Simulation summary

Within hybrid DFT (HSE06), ZnCdSe2 (space group P-4m2) is found to have a theoretical bandgap energy of 1.84 eV. When ZnCdSe2 (alloy, F-43m) is measured, the band gap is 2.1 eV (experimental value quoted from Adachi's 2009 compilation).
Within hybrid DFT (HSE06), ordered Si₀.₅Ge₀.₅ (space group R3̄m) (-1.5% (0001) biaxial strain) is found to have a theoretical bandgap energy of 0.84 eV. Experimentally, Si0.5Ge0.5 (alloy, amorphous) has an optical gap of 1.45 eV (film, hydrogenated a-Si,Ge:H, about 50 at.% Ge, glow discharge, Tauc plot).
Within DFT-PBEsol, InTaO4 (space group Cmmm) (+4.5% biaxial strain in the (001) plane, other dimensions held) is found to have a theoretical bandgap energy of 2.15 eV.
Within DFT (r2SCAN), Al₅GaP₆ (space group P4̄m2) is found to have a theoretical bandgap energy of 1.90 eV.